Within LDA (VWN), TiZnPb2 [P4/mmm] is found to have a density of states within about 0.2 eV of the Fermi level of 0.674 states/eV per atom. Within r2SCAN meta-GGA, hexagonal Al3Pt2 [P63/mmc] (P = 3 GPa) is found to have a density of states within about 0.2 eV of the Fermi level of 0.384 states/eV per atom. Within HSE06 hybrid DFT, tetragonal Pd2RhFe [P4/mmm] (in the FeRhNi2 lattice) is found to have a density of states within about 0.2 eV of the Fermi level of 0.308 states/eV per atom, a spin polarisation near the Fermi level of -2.35 % and a largest spin moment on one atom of 3.453 μB. YCdAl4 [F-43m] was studied in DFT (PBEsol), where its density of states within about 0.2 eV of the Fermi level equals 0.717 states/eV per atom. Within LDA+SOC, L12 Co3Nb [Pm-3m] (under uniaxial strain of -1.6% in the [001] direction) is found to have a density of states within about 0.2 eV of the Fermi level of 1.066 states/eV per atom and a mean Fermi velocity of 2.525 10⁵ m/s. cubic PbSnV6 [Pm-3] was studied in r2SCAN meta-GGA (remark: doubtful: the cells may be in different spin or electronic states, so their differences needn't come from the stated change), where its density of states within about 0.2 eV of the Fermi level equals 1.389 states/eV per atom, its shear modulus (Hill average) equals 22.91 GPa, its Young's modulus (Hill average) equals 65.80 GPa, its elastic constant C11 equals 273.9 GPa, its elastic constant C12 equals 119.5 GPa and its elastic constant C44 equals 6.87 GPa. Within WC, CrFe3 [P4/mmm] is found to have a density of states within about 0.2 eV of the Fermi level of 1.041 states/eV per atom, a mean Fermi velocity of 2.139 10⁵ m/s, a spin polarisation near the Fermi level of 35.82 %, a largest spin moment on one atom of 2.433 μB and an energy relative to the R-3m structure of -1.59 meV/atom. Within r2SCAN meta-GGA, orthorhombic Cr3BP [Cmcm] is found to have a density of states within about 0.2 eV of the Fermi level of 0.995 states/eV per atom. Within EV93, Co2IrPd [P21/m] is found to have a density of states within about 0.2 eV of the Fermi level of 1.048 states/eV per atom, a spin polarisation near the Fermi level of -32.86 % and a largest spin moment on one atom of 1.919 μB. Within r2SCAN meta-GGA, monoclinic Au4Pd2Ti [C2/m] is found to have a density of states within about 0.2 eV of the Fermi level of 0.479 states/eV per atom. tetragonal Co2SrSiGe [I4mm] was studied in r2SCAN meta-GGA, where its density of states within about 0.2 eV of the Fermi level equals 0.347 states/eV per atom. C3Si7 [Cm] (+2.4% biaxial strain in the (001) plane) was studied in DFT (PBEsol), where its density of states within about 0.2 eV of the Fermi level equals 0.110 states/eV per atom, its energy relative to the unstrained cell equals 12.05 meV/atom and its mean in-plane stress, positive in tension equals 6.019 GPa. tetragonal PtRuW2 [P4/mmm] was studied in WC (remark: doubtful), where its density of states within about 0.2 eV of the Fermi level equals 0.488 states/eV per atom. Within DFT-LDA, hexagonal InRhU [P-62m] is found to have a density of states within about 0.2 eV of the Fermi level of 2.176 states/eV per atom, a spin polarisation near the Fermi level of 60.83 % and a largest spin moment on one atom of 1.587 μB. rhombohedral Ti2Zr2CN3 [R3m] (under uniaxial strain of +1.2% in the [0001] direction) was studied in DFT-LDA, where its density of states within about 0.2 eV of the Fermi level equals 0.350 states/eV per atom. Within DFT (PBEsol), monoclinic SnNi [C2/m] is found to have a density of states within about 0.2 eV of the Fermi level of 0.351 states/eV per atom. Within AM05, body-centered cubic molybdenum is found to have a density of states within about 0.2 eV of the Fermi level of 0.611 states/eV per atom and a mean Fermi velocity of 8.065 10⁵ m/s. LaCuO3 [R-3c] (+1% biaxial strain in the (0001) plane) was studied in v2-sregTM, where its density of states within about 0.2 eV of the Fermi level equals 0.270 states/eV per atom. Within DFT-LDA, trigonal Sn4AgAuPd2 [P-3m1] is found to have a density of states within about 0.2 eV of the Fermi level of 0.381 states/eV per atom. L10 iron platinum was studied in TPSS, where its density of states within about 0.2 eV of the Fermi level equals 0.616 states/eV per atom, its mean Fermi velocity equals 5.459 10⁵ m/s, its spin polarisation near the Fermi level equals -42.43 % and its largest spin moment on one atom equals 3.059 μB. When it is measured, the ordered moment is 2.8 μB (for Fe, by neutron diffraction, on a bulk sample). trigonal Pd2CoTi2Si4 [P-3m1] was studied in DFT (PBEsol), where its density of states within about 0.2 eV of the Fermi level equals 0.597 states/eV per atom. Within LDA (VWN), LaC2 [Fm-3m] is found to have a density of states within about 0.2 eV of the Fermi level of 0.917 states/eV per atom and a mean Fermi velocity of 4.936 10⁵ m/s. Within MS2, Ta4SnC2Te [P-6m2] is found to have a density of states within about 0.2 eV of the Fermi level of 0.434 states/eV per atom. Within vdW-DF-cx, trigonal manganese diselenide [P-3m1] is found to have a density of states within about 0.2 eV of the Fermi level of 0.521 states/eV per atom, a mean Fermi velocity of 3.099 10⁵ m/s, a spin polarisation near the Fermi level of 2.69 % and a largest spin moment on one atom of 3.168 μB. Experiment gives MnSe2 (cubic, Pa-3) an ordered moment of 5 μB (for Mn, 4.2 K). tetragonal In2Co2Ir2ZrHf [P-4m2] (ε_biax = -1.6% in the (001) plane) was studied in HSE03, where its density of states within about 0.2 eV of the Fermi level equals 0.273 states/eV per atom, its spin polarisation near the Fermi level equals 80.33 % and its largest spin moment on one atom equals 1.617 μB. Within r²SCAN+SOC, tetragonal TaU2 [I4/mmm] is found to have a density of states within about 0.2 eV of the Fermi level of 2.187 states/eV per atom and a mean Fermi velocity of 2.064 10⁵ m/s. orthorhombic Sc4P3S [Cmmm] (ε_biax = -1.6% in the (100) plane) was studied in HSE06 hybrid DFT, where its density of states within about 0.2 eV of the Fermi level equals 0.174 states/eV per atom. YZn4Ga2 [Cmmm] (at 5 GPa) was studied in HSE12s, where its density of states within about 0.2 eV of the Fermi level equals 0.257 states/eV per atom. Within r2SCAN meta-GGA, tetragonal Cd4Au3 [I4/mmm] is found to have a density of states within about 0.2 eV of the Fermi level of 0.304 states/eV per atom. Within DFT (PBEsol), MnP-type molybdenum monoarsenide [Pnma] (+2% equibiaxial strain in (001), other strain components zero) is found to have a density of states within about 0.2 eV of the Fermi level of 0.628 states/eV per atom, an energy relative to the unstrained cell of 15.06 meV/atom and a mean in-plane stress, positive in tension of 7.084 GPa. Within WC, hexagonal Al3Rh [P63/mmc] is found to have a density of states within about 0.2 eV of the Fermi level of 0.211 states/eV per atom. tetragonal CdNiPtTi [I-4m2] (in the TiPtNiZn lattice) was studied in r2SCAN meta-GGA, where its density of states within about 0.2 eV of the Fermi level equals 0.456 states/eV per atom, its mean Fermi velocity equals 1.894 10⁵ m/s and its largest spin moment on one atom equals 0.000 μB.